DFT results

Task: estimate the PBE+D3 result for orthorhombic Bi1 Mg2 O6 V1 (space group Pnma).
Answer: atomic volume 13.2 Å³/atom

Task: estimate the hybrid DFT (HSE06) result for orthorhombic calcium hydride.
Answer: atomic volume 11.8 Å³/atom
As measured, it has a volume of 12.25 Å³/atom (150 K, diffraction).